CaCu$_2$SiS$_4$ (I$\bar{4}$2m) was studied in PET-OMAD-S (machine-learned potential), where its average volume per atom equals 19.0 A^3/atom.
Within r2SCAN-L, Pd$_3$Sn (Pmmn) is found to have an average volume per atom of 16.4 A^3/atom. As measured, Pd3Sn (Pm-3m) has a volume of 15.61 Å³/atom (diffraction).